{"compound": "La3Cu2BiO8", "space_group": "P4mm, No. 99", "method": "DFT (PBEsol)", "maximum local spin moment [Bohr magnetons]": 0.000}
{"compound": "ScRhCoSi2", "space_group": "I-4m2, No. 119", "method": "r2SCAN meta-GGA", "near-Fermi-level density of states (DOS, window half-width ≈ 0.4 eV) [states/eV per atom]": 0.442}
{"compound": "Fe4CoAl", "space_group": "P4/mmm", "system": "neutral Fe vacancy (14-fold site), 24-atom cell", "method": "r2SCAN meta-GGA", "average nearest-neighbor outward relaxation at the defect site [angstrom]": -0.035, "maximum host-atom displacement [angstrom]": 0.091}
{"compound": "Mg3Pt12Bi", "space_group": "P4/mmm, No. 123", "system": "neutral Pt vacancy defect (Vac_Pt) (site 1 of 5), 32-atom cell", "method": "r2SCAN meta-GGA", "average nearest-neighbor outward relaxation at the defect site [angstrom]": -0.022, "maximum host-atom displacement [angstrom]": 0.082}
{"compound": "SrNi2Si2N", "space_group": "I4/mmm", "system": "Ca substituting for Sr, 1 in 5", "method": "r2SCAN meta-GGA", "ΔE_sub [eV]": -0.07}
{"compound": "La2AuSi2", "space_group": "C2/m, No. 12", "method": "WC", "near-Fermi-level density of states (DOS, window half-width ≈ 0.4 eV) [states/eV per atom]": 0.699}
{"compound": "La3Bi2S", "space_group": "P-3m1, No. 164", "system": "(11-20) slab, 8.9 Å film", "method": "r2SCAN meta-GGA", "near-Fermi-level density of states (DOS, window half-width ≈ 0.2 eV) [states/eV per atom]": 0.390}
{"compound": "Sr3Ga4", "space_group": "Immm, No. 71", "system": "(010) slab, 7.1 Å film", "method": "r2SCAN meta-GGA", "work function [eV]": 3.22}
{"compound": "RaSr3S4", "space_group": "Cmmm, No. 65", "system": "substitutional Y impurity at the Sr site (Y_Sr) (site 2 of 2), 16.7% Y", "method": "HSE06 hybrid DFT", "calculated largest gap near EF [eV]": 2.876, "calculated energy gap between occupied and unoccupied states [eV]": 0.000}
{"compound": "Ca5Ir3O12", "space_group": "P-62m", "system": "Fe substituting for Ir, 1 in 6", "method": "DFT-LDA", "near-Fermi-level density of states (DOS, window half-width ≈ 0.4 eV) [states/eV per atom]": 0.612, "spin polarisation near the Fermi level [%]": -1.32, "total magnetization of the cell [Bohr magnetons]": 3.593, "maximum local spin moment [Bohr magnetons]": 2.991}
{"compound": "hafnium nitride", "space_group": "P63/mmc, No. 194", "method": "r2SCAN meta-GGA", "volume per atom [Å³/atom]": 11.5, "measured": "HfN (Fm-3m): volume 11.53 Å³/atom (diffraction)"}
{"compound": "YLuS3", "space_group": "Cmcm", "system": "(110) surface, 14.3 Å film", "method": "r2SCAN meta-GGA", "specific surface energy [J/m2]": 1.10}
{"compound": "Ti2Al", "space_group": "P-62m, No. 189", "system": "(10-10) slab, 13.0 Å film", "method": "r2SCAN meta-GGA", "work function [eV]": 3.40}
{"compound": "Mo3S2Se4", "space_group": "Cm", "system": "sheet, 2 layers", "method": "DFT-LDA", "remark": "doubtful", "electron affinity [eV]": 4.10}
{"compound": "CsKS", "space_group": "P4/nmm, No. 129", "method": "PET-MAD-S 1.6+D3(BJ) (machine-learned potential)", "compression modulus [GPa]": 19}
{"compound": "Rh4Pt5Zn", "space_group": "P4/mmm, No. 123", "system": "(101) slab, 10.8 Å film", "method": "HISS", "calculated band gap [eV]": 0.00}
{"compound": "VMo2B2", "space_group": "P4/mbm", "system": "(101) surface, 6.9 Å film", "method": "HSE06 hybrid DFT", "near-Fermi-level density of states (DOS, window half-width ≈ 0.2 eV) [states/eV per atom]": 0.359}
{"compound": "Y3Ni6Al2", "space_group": "Im-3m, No. 229", "system": "substitutional Sn impurity at the Al site (Sn_Al), 1 in 8", "method": "DFT (PBEsol)", "ΔE_sub [eV]": 0.31}
{"compound": "Sr2CaGa2P4", "space_group": "P1, No. 1", "method": "DFT-LDA", "remark": "doubtful: it includes the strain energy of another functional's geometry", "formation energy from the elements [eV per atom]": -0.91}
{"compound": "K2NaScF6", "system": "(100)-oriented film, about 12 Å thick, with Cl for the outermost F", "method": "DFT (PBEsol)", "mean nearest-neighbour (NN) spacing [angstrom]": 2.194, "thickness between the outermost atoms [angstrom]": 12.42, "dNN between a substituted site and the rest of the film [angstrom]": 2.377}
{"compound": "CuRe2Co3Si3", "space_group": "Amm2", "method": "r2SCAN meta-GGA", "near-Fermi-level density of states (DOS, window half-width ≈ 0.4 eV) [states/eV per atom]": 0.873}
{"compound": "ordered Mg0.4Cd0.4Hg0.2Te", "space_group": "C2, No. 5", "system": "neutral Te vacancy defect (Vac_Te) (next to 2 Cd and 2 Mg), 30-atom cell, from the pure elements", "method": "optB88-vdW", "remark": "doubtful: it includes the strain energy of another functional's geometry", "formation enthalpy [eV]": 2.35}
{"compound": "Ba2ScPd4Sb3", "space_group": "C222", "system": "La substituting for Ba, 1 in 6", "method": "HSE06 hybrid DFT", "near-Fermi-level density of states (DOS, window half-width ≈ 0.4 eV) [states/eV per atom]": 0.419}
{"compound": "V6RhPt", "space_group": "Pm-3, No. 200", "system": "substitutional Fe impurity at the Rh site (Fe_Rh), 1 in 4", "method": "DFT-LDA", "near-Fermi-level density of states (DOS, window half-width ≈ 0.4 eV) [states/eV per atom]": 1.110}
{"compound": "Ga5AlSb6", "space_group": "Pmm2", "system": "Zn substituting for Ga (site 2 of 3), 1 in 10", "method": "r2SCAN meta-GGA", "ΔE_sub [eV]": 0.46}
{"compound": "thallium nickelate", "space_group": "Pnma, No. 62", "system": "(100) slab, 5.3 Å film", "method": "DFT (PBEsol)", "magnetization M [Bohr magnetons per atom]": 0.17}
{"compound": "ordered Y2Se1.5S0.5Te", "space_group": "C2, No. 5", "method": "DFT (PBEsol)", "orientationally averaged effective hole mass (harmonic average) [m_e]": 0.326, "Hill shear modulus [GPa]": 22.76, "Young's modulus (Voigt–Reuss–Hill average) [GPa]": 58.06, "maximum zone-centre phonon frequency ω_max of the modelled cell [cm⁻¹]": 265.0, "ΔE_mix vs. Immm Y2Se2Te and Immm Y2S2Te [meV per atom]": 3.746, "Poisson's ratio (Hill)": 0.275}
{"compound": "V2Pt3Zn", "space_group": "P4/mmm, No. 123", "method": "r2SCAN meta-GGA", "cell parameter a [angstrom]": 2.730, "c-axis lattice parameter [angstrom]": 11.36, "mass per unit volume [g/cm^3]": 14.76, "mean nearest-neighbour (NN) spacing [angstrom]": 2.685, "minimum interatomic distance [angstrom]": 2.666}
{"compound": "AuIn8", "space_group": "I4/mmm, No. 139", "method": "HSE06 hybrid DFT", "near-Fermi-level density of states (DOS, window half-width ≈ 0.2 eV) [states/eV per atom]": 0.369}
{"compound": "Y2Sc2In3N7", "space_group": "C2/m, No. 12", "system": "neutral Sc vacancy defect (Vac_Sc), 42-atom cell", "method": "r2SCAN+rVV10", "remark": "doubtful: the moment doesn't fit the electron count, so bands are partly filled on this k-mesh", "total magnetization of the cell [Bohr magnetons]": 2.195, "maximum local spin moment [Bohr magnetons]": 0.332}
{"compound": "NaBaIrH6", "space_group": "F-43m", "system": "neutral Ba vacancy, 72-atom cell, from the pure elements", "method": "DFT-LDA", "remark": "doubtful: it includes the strain energy of another functional's geometry", "formation enthalpy [eV]": 8.55}
{"compound": "Sc2Ge3S3Te3", "space_group": "R3m, No. 160", "system": "substitutional Mn impurity at the Sc site (Mn_Sc) (3-fold site), 1 in 6", "method": "rVV10", "near-Fermi-level density of states (DOS, window half-width ≈ 0.4 eV) [states/eV per atom]": 0.201, "spin polarisation near the Fermi level [%]": -17.75, "total magnetization of the cell [Bohr magnetons]": 4.995, "maximum local spin moment [Bohr magnetons]": 4.186}